DFT results

PBE+D3(BJ) run on trigonal Hg2Cd4SSe5 (space group No. 156), +1.6% biaxial strain in (11-20), no Poisson relaxation finished: computed VBM–CBM gap = 0.00 eV
DFT-PBE run on tetragonal AlNaSi (space group No. 129), -1% (110) biaxial strain finished: computed VBM–CBM gap = 0.00 eV [expt.: unstrained AlNaSi (P4/nmm): band gap = 0 eV (a metal, no gap)]
hybrid DFT (HSE06) run on monoclinic ordered Sc0.75Al0.25N (space group No. 12), -2.4% (001) biaxial strain finished: computed VBM–CBM gap = 1.21 eV
PBE0@PBE run on trigonal Cd2PbSSe2 (space group No. 164), +1.2% (0001) biaxial strain finished: computed VBM–CBM gap = 1.39 eV
PBE0@PBE run on thortveitite-type yttrium pyrosilicate, under uniaxial strain of +1.5% in the [010] direction finished: computed VBM–CBM gap = 7.29 eV
hybrid DFT (HSE06) run on tetragonal ordered PbZr0.5Ti0.5O3 (space group No. 123) finished: computed VBM–CBM gap = 2.91 eV
DFT-PBEsol run on hexagonal Co2NiSiGe (space group No. 187) finished: computed VBM–CBM gap = 0.00 eV
hybrid DFT (HSE06) run on ScSbSe3, two-dimensional crystal finished: computed VBM–CBM gap = 1.57 eV
HSE06@PBE run on HgMg7Te8 (space group Pm) finished: computed VBM–CBM gap = 2.13 eV
DFT (LDA) run on Ga3Al2As4Bi (space group R3m) finished: computed VBM–CBM gap = 0.00 eV
GLLB-SC run on As4S3Se3, sheet, +1% biaxial strain in its plane finished: computed VBM–CBM gap = 1.55 eV
HSE06@PBE run on orthorhombic ZnMgGeO4 (space group No. 24), under uniaxial strain of +1.2% in the [010] direction finished: computed VBM–CBM gap = 4.24 eV
hybrid DFT (HSE06) run on hexagonal Y2MgS4 (space group No. 187) finished: computed VBM–CBM gap = 2.68 eV [expt.: Y2MgS4 (monoclinic): band gap = 2.38 eV]
vdW-DF2 run on rhombohedral FeCl2 (ferrous chloride) (space group No. 166), -0.75% (0001) biaxial strain finished: computed VBM–CBM gap = 0.00 eV
B3LYP run on tetragonal ordered Cs0.5Rb0.5Cl0.75Br0.25 (space group No. 99), +0.8% (100) biaxial strain finished: computed VBM–CBM gap = 6.08 eV
PBE+D3 run on rhombohedral Bi2Te3 (bismuth telluride) (space group No. 166) finished: computed VBM–CBM gap = 0.26 eV [expt.: band gap = 0.13 eV (tetradymite-type, 300 K)]
r²SCAN+rVV10 run on rhombohedral Bi2O2Te (bismuth oxytelluride) (space group No. 160) finished: computed VBM–CBM gap = 0.43 eV
PBE+D3(BJ) run on cubic BeSO4 (beryllium sulfate) (space group No. 216) finished: computed VBM–CBM gap = 6.14 eV
HSE06@PBE run on β-Si3N4 (space group P63/m), +3% shear strain between [1-100] and [11-20] finished: computed VBM–CBM gap = 5.71 eV [expt.: unstrained Si3N4 (amorphous): band gap = 5.0 eV (298 K)]
hybrid DFT (HSE06) run on scrutinyite (lead dioxide), +2% (100) biaxial strain (remark: doubtful: the step to a band edge, which was taken from another method's bands, may not hold here) finished: computed VBM–CBM gap = 0.00 eV [expt.: unstrained PbO2 (β, P42/mnm): optical gap = 1.7 eV]
PBE+D3(BJ) run on rhombohedral ordered Al0.5InGa0.5O3 (space group No. 146), -4.5% (0001) biaxial strain finished: computed VBM–CBM gap = 2.30 eV
DFT-PBEsol run on ZrHfO4 (space group I-4m2), +3% biaxial strain in the (001) plane, other dimensions held finished: computed VBM–CBM gap = 3.76 eV
DFT-PBE run on orthorhombic Pb2MgS2Se (space group No. 71), -2.4% (001) biaxial strain finished: computed VBM–CBM gap = 0.28 eV
DFT-PBE run on tetragonal GeCuPF (space group No. 123), lattice parameters set to SnCuPF values finished: computed VBM–CBM gap = 0.00 eV
HSE06+D3(BJ) run on orthorhombic ordered Ge0.25Si0.75O2 (space group No. 65) finished: computed VBM–CBM gap = 5.59 eV
DFT-PBEsol run on hetaerolite (zinc manganite), under uniaxial strain of -1.2% in the [001] direction (remark: not the ground state) finished: computed VBM–CBM gap = 0.00 eV [expt.: ZnMn2O4 (spinel, I41/amd): band gap = 1.7 eV (p-type)]
revPBE run on orthorhombic WV (space group No. 65), +2% (001) biaxial strain finished: computed VBM–CBM gap = 0.00 eV
DFT (r2SCAN) run on monoclinic NiPtCoFe (space group No. 6), under uniaxial strain of -1.5% in the [100] direction finished: computed VBM–CBM gap = 0.00 eV
DFT-PBEsol run on tetragonal InTi (space group No. 123) finished: computed VBM–CBM gap = 0.00 eV
r²SCAN+D4 run on monoclinic In3As2Sb (space group No. 8) finished: computed VBM–CBM gap = 0.00 eV
SCAN run on tetragonal TiSnPb2O6 (space group No. 87), +2% (100) biaxial strain finished: computed VBM–CBM gap = 2.37 eV
DFT-PBEsol run on orthorhombic NiCoRu2 (space group No. 25) finished: computed VBM–CBM gap = 0.00 eV